Simulation summary

| compound | space group | case | method | remark | result | measured |
|---|---|---|---|---|---|---|
| monoclinic Y2O3 | - | under 5 GPa | LDA | doubtful | direction-averaged hole mass mh (harmonic mean) 1.329 mₑ | - |
| LaCoGe | I4_1md, No. 109 | - | r2SCAN | - | volume 21 Å^3/atom | LaCoGe (P4/nmm): volume = 20.60 Å³/atom (diffraction) |
| HfTaV2C4 | C2/m, No. 12 | +4.5% axial strain along [100] at fixed cross-section | BEEF-vdW | - | calculated Eg 0.0 eV | - |
| Cs2Sr2STe2 | C2/m | - | PBEsol | doubtful | direction-averaged hole mass mh (harmonic mean) 2.144 mₑ | - |
| Mg2V3O8 | C2/m, No. 12 | biaxially strained by +3% in the (001) plane | GAM | - | total magnetic moment per atom 0.1 Bohr magnetons per atom | - |
| TiTa2SiC4 | R3m, No. 160 | - | SevenNet-l3i5 (machine-learned potential) | - | polycrystalline shear modulus in the Voigt-Reuss-Hill approximation 113.1 GPa; Young's modulus (Voigt–Reuss–Hill average) 295.7 GPa; elastic stiffness coefficient c11 394.5 GPa; elastic stiffness coefficient c12 172.8 GPa; elastic stiffness coefficient c13 175.9 GPa; elastic stiffness coefficient c33 477.3 GPa | - |
| Mn2Ir3Ge | P-3m1, No. 164 | under 6 GPa | MACE-MPA-0 (machine-learned potential) | - | volume 14 Å^3/atom | - |
| Mn2Fe3Al4 | P-3m1, No. 164 | under 12 GPa | vdW-DF-cx | - | N(E) within ~0.2 eV of EF 0.993 states/eV per atom; spin polarization P close to the Fermi level -45.71 %; largest atomic spin magnetic moment 2.047 Bohr magnetons | - |
| Ca3CuN2O | P4/mmm, No. 123 | +3% axial strain along [001] at fixed cross-section | r2SCAN | - | calculated Eg 0.0 eV | - |
| Hf3Mn2Ag | P4/mmm, No. 123 | under 5 GPa | r2SCAN | - | volume 16 Å^3/atom | - |
| Ge2Sn3ZnO6 | P4mm | - | RS-DDH | - | calculated Eg (direct) 1.799 eV | - |
| Ni2Cu | P-3m1, No. 164 | biaxially strained by +0.75% in the (0001) plane | LDA (VWN) | - | N(E) within ~0.2 eV of EF 1.394 states/eV per atom; mean carrier speed at the Fermi energy 2.399 10⁵ m/s; spin polarization P close to the Fermi level -66.55 %; largest atomic spin magnetic moment 0.448 Bohr magnetons | - |
| AgBC4N4 | P-43m | at 1.5 GPa | WC | doubtful | direction-averaged hole mass mh (harmonic mean) 3.637 mₑ | - |
| AuCl3 | P2_1/c, No. 14 | biaxially strained by +3% in the (001) plane | HSE06@PBE | - | calculated Eg 2.5 eV | - |
| Mo3Al2C | P4_132, No. 213 | +1.6% axial strain along [111] at fixed cross-section | r2SCAN | - | average distance from each atom to its closest neighbor 2.292 Å; minimum first-shell coordination distance d_min of Al 2.559 Å | - |
| Ni3Sb | P6_3/mmc, No. 194 | under 5 GPa | PBEsol+DMFT | - | calculated Eg 0.0 eV | - |